First-principles data

Compound  Space group  Case  observed  Functional  Remark  Result
Cu2Pt2Zr3Hf5  Cm, no. 8  external pressure of 4.5 GPa  -  PET-MAD-S 1.6 (machine-learned potential)  -  atomic volume 19 Å³ per atom
Sn3Co2Y3  C2/m, no. 12  -  -  r2SCAN  -  shortest Sn–X distance (X in the first shell) 2.506 angstrom; maximum first-shell bond length around tin 3.497 angstrom
Al2Ag4La  I4/mmm, no. 139  -  -  MACE-MPA-0 (machine-learned potential)  -  bulk modulus B 79 GPa
skippenite (Bi2Se2Te)  R-3m  +3.6% uniaxial strain along [0001], other dimensions held  -  r2SCAN+D3(BJ)  -  me* 0.16 m_e
HfPSe  Immm, no. 71  -  -  r2SCAN  -  near-Fermi-level density of states (DOS, window half-width ≈ 0.2 eV) 0.152 states/eV per atom
Zr2TiC2  P4/mbm  -  -  PET-OMAD-S (machine-learned potential)  -  Voigt–Reuss–Hill shear modulus 115.5 GPa; E_Hill 287.5 GPa; elastic tensor component C11 352.7 GPa; elastic tensor component C12 118.4 GPa; elastic tensor component C13 96.90 GPa; elastic tensor component C33 359.0 GPa
Ga3PAsSb  P3m1, no. 156  ordering with P3m1 symmetry, 8% of pairs unlike  -  r2SCAN  -  heat of formation -0.3 eV/atom
CdZnRu2Cr  Pmmn, no. 59  keeping the CrRu2ZnGa lattice  -  BEEF-vdW  -  near-Fermi-level density of states (DOS, window half-width ≈ 0.4 eV) 0.838 states/eV per atom; spin polarisation near the Fermi level 22.57 %; highest spin magnetic moment among all atomic sites 0.720 Bohr magnetons
Sn3SSe2Te3  P3m1  -  -  r2SCAN+rVV10  -  heat of formation -0.3 eV/atom
Al2Ga5P3Sb4  R3m, no. 160  +2% (0001) biaxial strain  -  MACE-MPA-0 (machine-learned potential)  -  elastic strain energy 7.610 meV/atom; mean biaxial stress (tension positive) 2.315 GPa
Cd3HgSe4  Pm  -3.6% biaxial strain in the (100) plane, other dimensions held  -  PBE0  -  calculated band gap 1.9 eV
ZrMg2SiO6  R3, no. 146  -  -  MACE-MPA-0 (machine-learned potential)  -  heat of formation -3.0 eV/atom
cobaltous chloride  P-3m1, no. 164  -  -  LDA+U  -  net magnetic moment μ 1.0 Bohr magnetons per atom
AgNi3  Pm-3m, no. 221  -  -  BLYP  doubtful  near-Fermi-level density of states (DOS, window half-width ≈ 0.2 eV) 1.524 states/eV per atom; average vF 2.256 10⁵ m/s
beta-CuCNS  R3m  -  CuCNS (Pbca): volume = 16.53 Å³/atom (diffraction)  r2SCAN  -  atomic volume 17 Å³ per atom
NdCu2BiO2Se2  P4mm  -  -  HSE06  -  me* 0.22 m_e